First-principles data

When 6R-CaSi2 (space group R-3m) is calculated with DFT (PBEsol), the volume per atom is 21.3 Å^3/atom. Experimentally, CaSi2 (P-3m1) has a volume of 22.25 Å³/atom (diffraction).